crystal  space group  system  experimental value  functional  average volume per atom [Å^3/atom]
NbS4  C2/m  -  -  HSEsol  23.9
CaCu2Si2  I4/mmm  -  volume = 16.32 Å³/atom (diffraction)  DFT (PBE)  16.4
KNi4O8  P2/m  -  -  r2SCAN+U  13.6
PrAsTe  Pnma  -  volume = 26.90 Å³/atom (153 K, diffraction)  DFT (r2SCAN)  28.0
SrAl2S4  I-4  -  -  DFT (PBE)  24.9
YPtGe2  Immm  -  -  DFT (r2SCAN)  19.3
NaMnF4  I41md  -  NaMnF4 (P21/c): volume = 12.81 Å³/atom (diffraction)  DFT (r2SCAN)  13.0
OsHg  P4/mmm  -  -  DFT (r2SCAN)  17.4
AuInTe2  I-42d  -  -  r2SCAN+rVV10  32.8
UNpSe5  P42mc  -  -  DFT (r2SCAN)  23.4
Rb2Hg  Fm-3m  -  -  DFT (PBE)  59.9
InGaSeS2  Cmc21  -  -  r2SCAN+rVV10  23.3
K4SnO4  P-1  -  volume = 19.83 Å³/atom (diffraction)  DFT (PBE)  21.0
TlCoF6  Fm-3m  -  -  r2SCAN+U  16.8
RbKPdI6  F-43m  -  -  HSEsol  38.0
VBr2Cl  Fddd  -  -  r2SCAN+U  27.7
NaPt6TlB2  P6/mmm  -  -  DFT (r2SCAN)  15.1
TlSbS2  P-1  spin-paired calculation  -  r2SCAN+rVV10  26.8
TmPd2Sb  Fm-3m  -  -  DFT (r2SCAN)  18.9
Ni3SnP2  Cmc21  -  -  DFT (r2SCAN)  13.7
Sr4Lu6O13  P21/m  -  -  r2SCANh  14.2
NaThCoH6  F-43m  -  -  DFT (r2SCAN)  9.4
Li4As2O7  C2/m  -  -  DFT (PBE)  13.5
rucklidgeite (PbBi2Te4)  -  -  -  DFT (PBE)  36.0